Computed values

DFT-r2SCAN gives neutral $\mathrm{Ga_{Co}}$ in Co$_3$Ga$_3$Ge in R$\bar{3}$m (28-atom cell) an electronic density of states near the Fermi level (within about 0.4 eV) of 0.428 states/eV per atom, a degree of spin polarisation around E$_F$ of -6.43 %, a total magnetization of the cell of 6.972 μ_B and a largest single-site spin moment (m$_{max}$) of 0.747 μ_B.

PET-MAD-S 1.6+D3(BJ) (machine-learned potential) predicts that InAl$_3$As$_3$Sb in Cm has a mean atomic volume of 25.5 Å³ per atom.

DFT-PBEsol gives Au substituting for Hg (site 2 of 2) in MgHgSe2 in P1 (12.5% Au) (remark: doubtful) a calculated largest eigenvalue gap in the neighborhood of the Fermi level of 0.611 eV.

DFT-r2SCAN predicts that $\mathrm{S_{Te}}$ (3-fold site) in Chevrel-phase Mo$_3$Te$_4$ (1 in 16) has an energy of substitution of -0.71 eV.

DFT-HSE06 gives a (0001)-oriented surface of EuHg$_3$ in P6$_3$/mmc (5.0 Å film) (remark: not the ground state; doubtful) a magnetic moment per atom of 1.86 Bohr magnetons per atom.

DFT-r2SCAN predicts that a (111)-oriented surface of nickel (10.0 Å film) has an electron work function of 4.89 eV. In experiments on the (111) surface of Ni (Fm-3m), the work function is 5.35 eV (fcc, (111) face).

OFR2 predicts that V substituting for Pd in Pd in Fm-3m (1 in 27) (remark: doubtful: it includes the strain energy of another functional's geometry) has an energy of substitution of -1.76 eV.

PBEsol+DMFT predicts that PdCo2NiGe2 in P3m1 has a largest long-lived d-shell local moment in the paramagnetic state of 0.317 μ_B, a largest equal-time local magnetic moment of any d shell of 1.443 μ_B and a quasiparticle mass renormalisation of 1.524.

PET-OMat-S (machine-learned potential) gives Ti$_4$Mn$_2$Rh$_4$Au$_2$Al$_3$Ga in Fmm2 a heat of formation of -0.68 eV per atom.

DFT-PBEsol gives Ba$_5$RhAu$_2$ in Pbam a bulk modulus of 25 GPa.

DFT (LDA) gives N substituting for C in V3Al2C in P4132 (1 in 4) an electronic density of states near the Fermi level (within about 0.4 eV) of 0.559 states/eV per atom.

SG4 gives neutral $\mathrm{V_{Ba}}$ (site 2 of 2) in Ba$_6$NO$_3$F$_2$ in C2/m (36-atom cell) an electronic density of states near the Fermi level (within about 0.4 eV) of 0.141 states/eV per atom.

DFT-r2SCAN predicts that a (11$\bar{2}$0)-oriented surface of MnNiSn in P6$_3$/mmc (8.6 Å film) has a surface energy γ of 1.12 J m⁻².

MACE-MPA-0 (machine-learned potential) predicts that neutral $\mathrm{V_{Rh}}$ (next to 3 Cu, 6 Rh and 5 Ti) in Ti$_2$Rh$_3$Cu in P$\bar{3}$m1 (36-atom cell, from the pure elements) has an energy of formation of 1.81 eV.

MACE-MPA-0 (machine-learned potential) gives neutral $\mathrm{V_{Te}}$ (site 1 of 2) in W$_3$Se$_2$Te$_4$ in P$\bar{6}$m2 (36-atom cell, from the pure elements) (remark: doubtful: it includes the strain energy of another functional's geometry) an energy of formation of 1.65 eV.

DFT-PBEsol predicts that $\mathrm{Bi_{Sn}}$ (6-fold site) in GdV$_6$Sn$_6$ in P6/mmm (1 in 18) has a lattice parameter a of 5.452 Å, a c-axis length of 9.149 Å, an avg. dopant–NN distance (6 neighbors) of 2.792 Å and a lattice volume change on a per-atom basis of 0.414 %.

DFT-PBEsol gives Pt3AgCu8 in Pmmm an electronic density of states near the Fermi level (within about 0.4 eV) of 0.462 states/eV per atom.

SCAN gives $\mathrm{Se_{Te}}$ (next to 3 Pb and 3 Sn) in Pb$_3$SnTe$_4$ in R$\bar{3}$m (1 in 16) (remark: doubtful: it includes the strain energy of another functional's geometry) an energy of substitution of -0.32 eV.

MGGAC predicts that Zr$_2$MoCu in P4/mmm has a calculated band gap of 0.00 eV.

DFT-HSE06 gives $\mathrm{Si_{Ge}}$ (next to 3 Pd) in La$_2$PdCuGe$_2$ in P$\bar{6}$m2 (12.5% Si) (remark: doubtful) an electronic density of states near the Fermi level (within about 0.4 eV) of 0.376 states/eV per atom.

DFT-PBEsol gives a (100)-oriented surface of marcasite-type ruthenium dinitride (4.1 Å film) an electronic density of states near the Fermi level (within about 0.2 eV) of 0.657 states/eV per atom.

DFT-HSE06 gives a (10$\bar{1}$0)-oriented surface of La$_2$IrAg in R$\bar{3}$m (12.1 Å film) an electronic density of states near the Fermi level (within about 0.2 eV) of 0.575 states/eV per atom.

MACE-MPA-0 (machine-learned potential) predicts that a neutral H interstitial in Li5IrO4 in C2/m (30-atom cell, from the pure elements) has an energy of formation of -0.26 eV.

optB88-vdW predicts that ilmenite zinc metastannate has a calculated largest eigenvalue gap in the neighborhood of the Fermi level of 1.624 eV and a calculated electronic gap between occupied and empty levels of 1.624 eV. Experiment gives it an optical gap of 3.7 eV (at an unstated temperature, by optical absorption).